Calculated properties

compound; symmetry; system; theory; remark; top zone-centre optical mode [cm⁻¹]; measured
PdPtNi2; R-3m; -; EAM (force field); without LO-TO splitting; 258; -
chalcopyrite-type zinc germanium phosphide; -; +1.5% [001] uniaxial strain, lateral dimensions fixed; DFT-PBEsol; without LO-TO splitting; 377; unstrained ZnGeP2 (I-42d): highest zone-centre phonon = 399 cm⁻¹ (optical phonon spectroscopy)
tetragonal ZrOS; P4/nmm; +2% biaxial strain in the (001) plane, other dimensions held; DFT (LDA); without LO-TO splitting; 546; -
ordered Cd0.2Mg0.8S0.6Se0.4; R3m; -; DFT-PBEsol; without LO-TO splitting; 386; -
zinc-blende AlP; F-43m; +2.4% biaxial strain in the (110) plane, other dimensions held; GFN1-xTB (tight binding); without LO-TO splitting; 346; unstrained AlP (zincblende, F-43m): zone-centre TO phonon = 54.5 meV
ZrCoP; F-43m; -; MACE-MPA-0 (machine-learned potential); without LO-TO splitting; 272; -
bismuth antimonide; R3m; uniaxially strained by +3% along [0001]; DFT-PBEsol; without LO-TO splitting; 128; -
gamma''-iron mononitride; -; (001) in-plane biaxial strain of +2.4%, no out-of-plane cell relaxation; PET-MAD-S 1.6 (machine-learned potential); without LO-TO splitting; 620; -
InAlPAs; R3m; +3% biaxial strain in the (0001) plane, other dimensions held; PET-OMat-S (machine-learned potential); without LO-TO splitting; 335; -
AgCoO2; R-3m; -; PBE+U; without LO-TO splitting; 644; -
GeBi4Te7; P-3m1; -2.25% [1-100] uniaxial strain, lateral dimensions fixed; rVV10; without LO-TO splitting; 143; -
iron selenide; -; 2D slab, isotropic in-plane strain of +1.5%; MACE-MPA-0 (machine-learned potential); without LO-TO splitting; 272; -
rocksalt cesium chloride; Fm-3m; -; DFT-PBE; without LO-TO splitting; 87; CsCl (Pm-3m): highest zone-centre phonon = 101 cm⁻¹ (film, far-infrared transmission)
ordered InSe0.5S0.5; P6_3mc; at a pressure of 2 GPa; PET-OMat-S+D3(BJ) (machine-learned potential); without LO-TO splitting; 283; -
ordered In0.75Ga0.25Se0.5S0.5; P3m1; under biaxial strain of -1% in the (0001) plane; r²SCAN+rVV10; without LO-TO splitting; 299; -
PbZnTe2; P-4m2; -; DFT (LDA); without LO-TO splitting; 168; -
ordered CuGa0.5Al0.5O2; P-3m1; under biaxial strain of +3.6% in the (10-10) plane; MACE-MPA-0 (machine-learned potential); without LO-TO splitting; 650; -
zincblende gallium bismuthide; -; -; PET-MAD-S 1.6 (machine-learned potential); without LO-TO splitting; 186; -
hcp copper; -; uniaxially strained by +1% along [11-20]; MACE-MPA-0 (machine-learned potential); without LO-TO splitting; 236; -
fluorite-type PtGa2; -; under biaxial strain of +0.8% in the (001) plane; vdW-DF-cx; without LO-TO splitting; 191; -
SnSi3; P21/m; -; optB88-vdW; without LO-TO splitting; 461; -
AlB2-type lutetium disilicide; -; -; DFT-PBE; without LO-TO splitting; 402; -
CdZnO2; P3m1; -2% uniaxial strain along [0001]; SevenNet-l3i5 (machine-learned potential); without LO-TO splitting; 525; -
SbAlPAs; P3m1; -; DFT-PBEsol; without LO-TO splitting; 473; -